With PW91, we obtain for the (010) facet of PdNiGe2 (palladium nickel germanide) in P2_1/m (t_film = 7.1 Å) a work function of 4.52 eV. With PBE+D3(BJ), we obtain for Cd2SnGeO6 in R3 a formation enthalpy of -1.47 eV/atom. With PBE, we obtain for a (11-20)-oriented MgGeN2 surface in R-3m (t_film = 7.4 Å) an ionization potential (IP) of 4.27 eV. Calculations on the (010) facet of TiIrSi2 (titanium iridium silicide) in Pmc2_1 (t_film = 9.3 Å) with MACE-MPA-0 (machine-learned potential) yield a specific surface energy of 1.58 J m⁻². Calculations on the (110) surface of Rb3BrI2 in P4/mmm (12.1 Å film) with RPBE+D3 yield an E_vac − E_CBM of 1.50 eV. With LDA, we obtain for a 2D sheet of α-SnO in P4/nmm (1L) an ionization potential (IP) of 5.65 eV. In the lab, SnO (P4/nmm) shows an ionisation energy of 4.65 eV (film, p-type, measured in air, photoelectron spectroscopy in air). Calculations on the (100) facet of TiNbB2 (titanium niobium boride) in Pmn2_1 (t_film = 9.3 Å) with PW91 yield a work function of 3.67 eV. Calculations on a neutral As vacancy (site 3 of 3) in InAl5As6 in P-3m1 (36-atom cell, from the pure elements) with PET-MAD-S 1.6 (machine-learned potential) yield a defect formation enthalpy ΔH_f of 1.63 eV. With PBEsol, we obtain for a Si_{Ge}[0] center in Si2GeN4 in P2_1/m (42-atom simulation cell) an average nearest-neighbor outward relaxation at the defect site of -0.081 angstrom and a maximum change in position of a host atom of 0.094 angstrom. With HSE06@PBE, we obtain for a (100)-oriented alpha-PbO2-type SnO2 surface in Pbcn (t_film = 9.6 Å) a computed minimum direct band gap of 2.595 eV. When SnO2 (Pbcn) is measured, the band gap is 3.79 eV (film, (100) face, optical transmittance). Calculations on a (101)-oriented ordered Sr0.5Ba0.5H2 surface in P4/mmm (t_film = 7.1 Å) with HSEsol yield a computed bandgap of 2.70 eV. With PET-MAD-S 1.6 (machine-learned potential), we obtain for a V_{Nb}[0] center in Hf3Nb2C5 (hafnium niobium carbide) in C2/m (relative to the pure elements, supercell of 30 atoms) a defect formation enthalpy ΔH_f of 7.19 eV. With PBEsol, we obtain for GaAlNAs in P3m1 a lattice constant a of 3.565 angstrom and a unit-cell edge length c of 5.990 angstrom. With HSE06@PBE, we obtain for a sheet of Sb2Se3 in Pnma (1 layer) an ionization potential (IP) of 5.48 eV. In experiments on Sb2Se3 (orthorhombic, Pbnm setting, Pnma), the ionisation energy is 5.13 eV ((100) face, XPS valence band edge and secondary electron cut-off). With PBE+rVV10L, we obtain for the (010) facet of TiAl2N3 (titanium aluminum nitride) in Pmmn (t_film = 8.2 Å) (remark: doubtful: it includes the strain energy of another functional's geometry) a specific surface energy of 1.61 J m⁻². With LAK, we obtain for a V_{Si}[0] center (site 3 of 3) in ordered Sn0.375Si0.625 in Cmm2 (supercell of 32 atoms, under silicon-rich conditions) (remark: doubtful: it includes the strain energy of another functional's geometry) a defect formation enthalpy ΔH_f of 1.70 eV. Calculations on ordered Mo3Ga0.5Al0.5 in Pm-3 with PBEsol yield a lattice constant a of 4.913 angstrom. Calculations on a (100)-oriented ordered AlP0.6As0.4 surface in Imm2 (t_film = 5.9 Å) with PBE yield an average nearest-neighbour interatomic distance of 2.380 angstrom, a slab thickness between the outermost nuclei of 4.484 angstrom and a shortest interatomic distance of 2.336 angstrom. Calculations on ordered RbCl0.5I0.5 in P4/mmm with revPBE+D3(BJ) yield a frequency of the lowest Γ-point optical mode (negative values denote imaginary frequencies) of 46.90 cm^-1. Calculations on a N_{O} center in tetragonal SrWO4 (dopant: N, 12.5%) with AM05 yield a computed largest spacing between adjacent energy levels near the Fermi level of 3.047 eV and a computed E_gap (HOMO-LUMO) of 0.215 eV. With PBE, we obtain for a Cl_{O} center (site 5 of 5) in NbVO5 (niobium vanadium oxide) in Cc (1 of 20 replaced) a total magnetization of the cell of 1 μB and a maximum spin magnetic moment on a single atom of 0.817 μB. Calculations on the (11-20) surface of delta-WN in P-6m2 (4.3 Å film) with PBEsol yield a specific surface energy of 2.26 J m⁻². Calculations on the (100) surface of RbO in Immm (4.2 Å film) with PBEsol yield a specific surface energy of 0.36 J m⁻². With r2SCAN, we obtain for a neutral Si vacancy (site 2 of 6) in Si6Ge5Sn in P3m1 (36-atom cell) a computed E_gap (HOMO-LUMO) of 0.000 eV. With r2SCAN, we obtain for a (100)-oriented RuCoGeSi surface in P2_1 (t_film = 9.2 Å) (remark: doubtful: it includes the strain energy of another functional's geometry) a specific surface energy of 2.20 J m⁻². With PBEsol, we obtain for Hf3Mo2WN6 in P-62m a formation enthalpy of -1.03 eV/atom. With r2SCAN, we obtain for PtNiGeSi in Pmn2_1 (remark: doubtful: it includes the strain energy of another functional's geometry) a formation enthalpy of -0.45 eV/atom. With HSE06, we obtain for ordered In0.5Ga0.5N in Pmc2_1 a computed bandgap of 1.61 eV. As measured, In0.5Ga0.5N (alloy, wurtzite, P63mc) has a band gap of 1.75 eV (film, 295 K, optical absorption). Calculations on a Bi_{Te} center (next to 3 W) in WMoSe2Te2 in P3m1 (1 of 8 replaced) with rev-vdW-DF2 (remark: doubtful) yield a total magnetization of the cell of 0.482 μB and a maximum spin magnetic moment on a single atom of 0.056 μB. With r2SCAN, we obtain for VTiSi2 (vanadium titanium silicide) in Pmmm a density of electronic states g(E) within roughly 0.4 eV on either side of the Fermi level of 0.631 states/eV per atom. With PBEsol, we obtain for PdPtSTe in Pmm2 a modulus of rigidity (Hill average) of 14.98 GPa and an isotropic Young's modulus in the Voigt–Reuss–Hill (VRH) scheme of 42.76 GPa. Calculations on Li2SbNbO6 in R3 with PBEsol yield a computed largest spacing between adjacent energy levels near the Fermi level of 2.807 eV and a computed E_gap (HOMO-LUMO) of 2.807 eV.